Computed values

(001) trirutile cobalt tantalate surface, thickness t = 9.0 Å; hybrid DFT (HSE06); calculated energy gap: 3.51 eV; vs lab value: CoTa2O6 (P42/mnm): optical gap 3.22 eV (taking the gap as direct, at an unstated temperature, by diffuse reflectance, on a powder)
VHf₂NbO₈ (space group No. 82); DFT (PBEsol); calculated energy gap: 0.00 eV